Task: estimate the PET-OMat-S (machine-learned potential) result for cubic Zr₃VC₄ (space group Pm3̄m, No. 221).
Answer: polycrystalline longitudinal sound velocity 8.316 km s⁻¹, transverse sound velocity v_t of the polycrystalline aggregate 5.034 km s⁻¹ and θ_D from elastic constants 721.1 K

Task: estimate the DFT-PBEsol result for monoclinic Bi₃Se₄Br (space group C2/m, No. 12) (+0.8% uniaxial deformation along [010]).
Answer: length of lattice vector a 20.37 Å, unit-cell edge length b 4.090 Å, c lattice constant 11.94 Å, ρ_calc 7.547 g/cm^3, mean distance to the closest neighbouring atom 2.812 Å and d_min(Se–first shell) 2.722 Å

Task: estimate the DFT-PBEsol result for orthorhombic Sr₃HfTi₂O₉ (space group Cmmm, No. 65) ((001)-plane biaxial strain: +1%).
Answer: maximum first-shell bond length around oxygen 2.067 Å and strain component in the direction normal to (001) -0.504 %

Q: What does DFT-PBEsol give for tetragonal HfO₂ (remark: doubtful)?
A: The computed min. direct gap is 4.574 eV.
When HfO2 (phase not stated) is measured, the smallest direct gap is 5.9 eV.

Task: estimate the DFT-PBEsol result for Ga2AlAs3 (space group Imm2) (+1.6% biaxial strain in the (001) plane).
Answer: maximum first-shell bond length around aluminum 2.474 Å and strain component in the direction normal to (001) -1.568 %

Task: estimate the rev-vdW-DF2 result for orthorhombic SnO (space group Pmn2₁, No. 31).
Answer: lowest optical-branch frequency at the BZ center (negative for an imaginary mode) 95.85 cm-1

Task: estimate the DFT-PBE result for MoCoSiGe (space group Pmm2).
Answer: computed energy band gap 0.00 eV

Task: estimate the rVV10 result for monoclinic ZnWO₄ (space group C2/c, No. 15).
Answer: volume 12.4 Å³/atom
In the lab, ZnWO4 (P2/c) shows a volume of 11.03 Å³/atom (diffraction).